Computed values

HSE06 gives Hf₄PdHg [#123] a K0 of 129 GPa. PET-OMat-S+D3(BJ) (machine-learned potential) predicts that Mg₂CdHg₄Te₇ [#160] has an enthalpy of formation of -0.3 eV/atom. PET-OMAD-S (machine-learned potential) predicts that Mg₇Se₂Te₅ [#160] (+1.8% shear strain between [11-20] and [0001]) has a strain-induced change in total energy of 0.343 meV/atom and a shear stress τ of 0.181 GPa. GAM predicts that CuAlS₂ [#194] has a cell volume per atom of 19 A^3/atom. In experiments on CuAlS2 (I-42d), the volume is 18.38 Å³/atom (diffraction). PBEsol predicts that NbIrCo [P63/mmc] (at 12 GPa) has a cell volume per atom of 13 A^3/atom. TPSS predicts that TiTaMo₂ [#216] has an electronic DOS in a window of about ±0.2 eV centered on the Fermi energy of 1.105 states/eV per atom and a mean carrier speed at the Fermi energy of 5.158 10⁵ m/s. HSE06 gives CaPtGe [Imm2] (at 4.5 GPa) an electronic DOS in a window of about ±0.2 eV centered on the Fermi energy of 0.296 states/eV per atom. MACE-MPA-0 (machine-learned potential) predicts that A15 Nb₃Ir (+1% biaxial strain in the (001) plane) has a strain-induced change in total energy of 4.071 meV/atom and a half-trace of the in-plane stress tensor (compression negative) of 3.701 GPa. LDA gives ordered ReSTe₀.₇₅Se₀.₂₅ [#160] (+0.5% biaxial strain in the (0001) plane) a cell volume per atom of 20 A^3/atom. PET-OMat-S (machine-learned potential) gives CaLa₂AgAl₃Ge₂ [#38] (remark: without LO-TO splitting) a highest optical phonon frequency at Γ of 250 1/cm. PBEsol predicts that NaGeP [#186] has a C13 of 18.08 GPa, a C33 of 62.49 GPa, a C44 of 17.62 GPa, a Poisson's ratio (Hill) of 0.232, a longitudinal wave speed cL in a polycrystal of 4.945 km/s and a transverse acoustic velocity vT in polycrystalline form of 2.922 km/s. HISS predicts that LaFClI [#160] has a computed Eg (direct) of 4.494 eV. SevenNet-l3i5 (machine-learned potential) gives ordered MgSiP₀.₅SbAs₀.₅ [#5] a transverse acoustic velocity vT in polycrystalline form of 2.238 km/s and an elastic Debye temperature θD of 251.6 K. PET-OMat-S (machine-learned potential) predicts that chalcopyrite AgInSe₂ [#122] has a cell volume per atom of 29 A^3/atom. As measured, it has a volume of 27.27 Å³/atom (diffraction). PBEsol predicts that SrLu₂S₂H₄ [#139] has a softest optical mode frequency at q = 0 (negative if unstable) of 71.19 1/cm. r2SCAN gives NiPd₄Al₅ [#123] a density ρ of 7.493 g/cm3, a mean NN distance of 2.600 Å, a lattice parameter a of 3.018 Å, a cell length c of 15.07 Å and a mean radius of the first coordination shell around the palladium site of 2.737 Å. SevenNet-0 (machine-learned potential) predicts that YCuP [P-6m2] has a C44 of 22.83 GPa, a Poisson's ratio (Hill) of 0.331, a longitudinal wave speed cL in a polycrystal of 4.548 km/s, a transverse acoustic velocity vT in polycrystalline form of 2.287 km/s and an elastic Debye temperature θD of 292.5 K. HSE06 gives Ag₂CdSiSe₄ [#31] an enthalpy of formation of -0.5 eV/atom. r2SCAN gives ordered In₀.₅Al₀.₅P [#156] (-1.5% biaxial strain in the (0001) plane) a cell volume per atom of 22 A^3/atom. PET-OMat-S (machine-learned potential) gives TiCoS₂ [#162] an elastic Debye temperature θD of 353.3 K. r2SCAN gives MgHgTe2 [P-4m2] a cell volume per atom of 35 A^3/atom. rev-vdW-DF2 gives CaSnO₃ [#12] a computed band gap of 2.4 eV. In experiments on CaSnO3 (Pnma), the band gap is 4.6 eV (powder, diffuse reflectance). MS1 predicts that LaPdNiZn [#160] has a cell volume per atom of 19 A^3/atom. PBEsol0 predicts that HgS [#59] (on the lattice of HgSe) has a computed Eg (direct) of 1.425 eV. In the lab, unstrained HgS (hexagonal, P3121) shows a band gap of 2.0 eV (300 K). r2SCAN gives Ga₃PSb₂ [#119] a Γ-point frequency of the computational cell's topmost phonon branch of 323.1 1/cm. SevenNet-l3i5 (machine-learned potential) predicts that VAl₂ [#191] (remark: without LO-TO splitting) has a highest optical phonon frequency at Γ of 435 1/cm. PET-OMat-S (machine-learned potential) predicts that NaCl-type ScS (remark: without LO-TO splitting) has a highest optical phonon frequency at Γ of 304 1/cm. PBEsol gives HfZrN₂O [#107] (remark: doubtful) a reciprocal of the direction-averaged inverse hole effective mass of 0.581 m_e. PET-MAD-S 1.6 (machine-learned potential) predicts that CsNaCdS₂ [#156] has a G_VRH of 16.24 GPa, a VRH Young's modulus of 41.31 GPa, a C11 of 51.49 GPa, a C12 of 25.54 GPa, a C13 of 15.28 GPa and a C33 of 56.48 GPa. PBEsol gives Ta₆CN₅ [#162] a softest optical mode frequency at q = 0 (negative if unstable) of 115.0 1/cm, an ab-plane electron-phonon resistivity at 300 K of 25.99 micro-ohm cm, a c-axis ρe-ph at 300 K of 14.56 micro-ohm cm, an electron-phonon mass enhancement parameter λ of 0.290 and an electron mean free path at 300 K of 8.976 nm. HSE06 gives Sr₂N₂Cl [#15] an enthalpy of formation of -1.2 eV/atom. rVV10 gives Hf2TiSe3S3 [P1] (at 4.5 GPa) a cell volume per atom of 21 A^3/atom.